Calculated properties

trigonal In2AlAsSb2 in P3m1, (11-20) slab, 8.8 Å slab / PBEsol / ionization potential (IP) 4.82 eV
tetragonal Mg3ZnO4 in P4/mmm, (110) slab, 4.2 Å slab / PBE+D3(BJ) / ionization potential (IP) 4.91 eV
SnSSe in C2/m, sheet, 1 layer / HSE06@PBE / ionization potential (IP) 6.61 eV
trigonal SiH in P-3m1, nanosheet, 3-layer-thick film / r2SCAN / ionization potential (IP) 5.27 eV
magnesium metasilicate, slab cut parallel to the (100) plane, thickness ≈ 12 Å, indices referred to the ordered cell / PBEsol / ionization potential (IP) 7.74 eV
trigonal zinc tin nitride in P3m1, (11-20) slab, 6.8 Å slab / r2SCAN / ionization potential (IP) 5.34 eV
trigonal CdHgSTe in P3m1, (11-20) slab, 8.7 Å slab / HSE06 / ionization potential (IP) 5.98 eV
CuPt-ordered In2AsSb in R3m, (11-20) slab, 4.5 Å slab / WC / ionization potential (IP) 4.92 eV
rhombohedral CdGePAs in R3m, (11-20) slab, 8.2 Å slab / PBEsol / ionization potential (IP) 5.08 eV
cubic boron nitride, (110) slab, 16.6 Å slab / r2SCAN / ionization potential (IP) 6.95 eV
O3-type sodium cobalt oxide, (11-20) slab, 5.8 Å slab / PBE / ionization potential (IP) 3.41 eV
Ga2Al3As2Sb3 in Cm, (010) surface, 8.5 Å film / PW91 / ionization potential (IP) 4.81 eV
hexagonal tripotassium phosphide in P6_3/mmc, (0001) slab, 15.2 Å slab / PBEsol / ionization potential (IP) 2.11 eV
diamond (carbon), (111) slab, 6.2 Å thick hydrogen-passivated film / PBE / ionization potential (IP) 3.76 eV
monoclinic Na2BiSbO4 in C2, (100) slab, 8.8 Å slab / PBE+D3 / ionization potential (IP) 5.53 eV
orthorhombic In2GaP3 in Imm2, (010) slab, 6.1 Å slab / WC / ionization potential (IP) 5.05 eV
orthorhombic calcium dichloride in Pnnm, (010) slab, 9.6 Å slab / PBE / ionization potential (IP) 7.77 eV
trigonal PbAs2O6 in P-31m, (11-20) slab, 10.0 Å slab / PBE / ionization potential (IP) 7.27 eV
Mg4I5Br3 in Cm, sheet, 2 layers / PBE+D3 / ionization potential (IP) 6.43 eV
rhombohedral bismuth triselenide in R-3m, nanosheet, 3-layer-thick film / PBE+D3 / ionization potential (IP) 5.58 eV
zincblende zinc(II) selenide, (110) slab, 12.0 Å slab / HSE06@PBE / ionization potential (IP) 6.34 eV; vs experiment: ionisation energy = 6.82 eV ((110) face)
zincblende mercuric selenide, (110) slab, 17.4 Å slab / PBEsol / ionization potential (IP) 5.22 eV; vs experiment: HgSe (F-43m): ionisation energy = 5.8 eV (photoelectric threshold)
tetragonal BaCdPF in P4/nmm, (100) slab, 10.9 Å slab / PBE+D3(BJ) / ionization potential (IP) 3.62 eV
CdI2-type magnesium dichloride, nanosheet, 4-layer-thick film / LDA / ionization potential (IP) 8.19 eV
In3AlGa2Se4Te2, nanosheet / PBE (remark: doubtful) / ionization potential (IP) 5.31 eV
CdInAlO4 in R3m, (11-20) surface, 8.3 Å film / PBEsol / ionization potential (IP) 5.95 eV
rhombohedral InGaPAs in R3m, (11-20) slab, 8.1 Å slab / HSE06 / ionization potential (IP) 5.48 eV
W2MoS5Se in Cm, sheet, 2 layers / PBE (remark: doubtful) / ionization potential (IP) 5.46 eV
rocksalt lead(II) telluride, (001) slab, 16.1 Å slab / HSE06@PBE / ionization potential (IP) 4.69 eV; vs experiment: PbTe (Fm-3m): ionisation energy = 4.9 eV (photoemission threshold)
rhombohedral thallous oxide in R-3m, nanosheet, 1-layer slab / PBE+D3 / ionization potential (IP) 4.74 eV
monoclinic TiSnS4 in Cm, nanosheet, 2-layer-thick film / r²SCAN+rVV10 (remark: doubtful) / ionization potential (IP) 6.61 eV
Bi2OS2, nanosheet / PBEsol+D3(BJ) / ionization potential (IP) 5.35 eV